Simulation summary

When the (010) face of ZrHfS$_{4}$ (P2$_{1}$/c) (6.3 Å thick) is calculated with HSE06@PBE, the theoretical band gap is 3.28 eV.
We ran HSE06 on the (11$\bar{2}$0) face of Be$_{2}$CaAs$_{2}$ (P$\bar{3}$m1) (5.7 Å thick) and found that its theoretical band gap is 1.33 eV.
We ran PBE on Ti$_{2}$CN (Pmmn) and found that its theoretical band gap is 0.00 eV.
When orthorhombic zinc monoarsenide is calculated with GLLB-SC, the theoretical band gap is 0.64 eV. Experimentally, it has a band gap of 0.9 eV (diffuse reflectance).